First-principles data

According to r²SCAN+rVV10, trigonal TiV₂CN₂ (P3m1) (constrained to the TiW₂CN₂ lattice) has a spin polarisation of the electronic states near the Fermi level of -60.73 % and a maximum site-projected spin moment of 0.676 μ_B.
At the mBEEF level, orthorhombic CaSrGaSi (Amm2) (remark: doubtful) shows a mean Fermi velocity ⟨vF⟩ of 4.241 10⁵ m/s.
At the r²SCAN+SOC level, orthorhombic ZrRhPdAu (Pmmm) shows a mean density of states in a window of roughly ±0.2 eV centred on EF of 0.188 states/eV per atom and a mean Fermi velocity ⟨vF⟩ of 3.668 10⁵ m/s.
At the hybrid DFT (HSE06) level, GeS2 (Fdd2) shows a theoretical band gap of 3.65 eV. When GeS2 (phase not stated) is measured, the band gap is 3.4 eV.
At the r²SCAN+rVV10 level, orthorhombic VFeRhPt (Pmmm) ([001] axis strained uniaxially by -0.5%) (remark: doubtful) shows a theoretical band gap of 0.00 eV.
At the DFT (PBEsol) level, tetragonal Sr₂TiSnO₆ (I4/m) shows a theoretical Eg^dir of 3.102 eV.
According to AFQMC, InAl3As4 (Amm2) has a cohesive energy per atom of 3.683 eV/atom.
According to DD-r²SCANH, trigonal In₃GaAl₂N₆ (P3m1) (ε_biax = -2.4% in the (0001) plane) has a theoretical Eg^dir of 1.817 eV.
At the HSE12 level, Zr₂InN MAX phase (ε_biax = +2% in the (11-20) plane) (remark: without LO-TO splitting) shows a highest optical phonon frequency at Γ of 534 cm^-1.
According to hybrid DFT (HSE06), cubic Hf3N4 (I-43d) (+1.5% uniaxial strain along [110]) has a cell volume per atom of 10.8 Å³/atom. In the lab, unstrained Hf3N4 (I-43d) shows a volume of 10.75 Å³/atom (diffraction).
At the DFT (LDA) level, hexagonal Ti₄Al₃ (P6/mmm) shows an elastic stiffness constant C33 of 257.0 GPa, an elastic stiffness constant C44 of 97.09 GPa, a ν (Hill average) of 0.187, a polycrystalline P-wave velocity of 7.988 km s⁻¹, a polycrystalline transverse sound velocity of 4.956 km s⁻¹ and a Debye temperature from elastic constants of 655.4 K.
At the GFN1-xTB (tight binding) level, c-BP (shear strain of +3% between the [110] and [001] directions) (remark: without LO-TO splitting) shows a highest optical phonon frequency at Γ of 798 cm^-1. Experiment gives unstrained BP (zinc blende, F-43m) a highest zone-centre phonon of 794 cm⁻¹ (300 K, Raman scattering).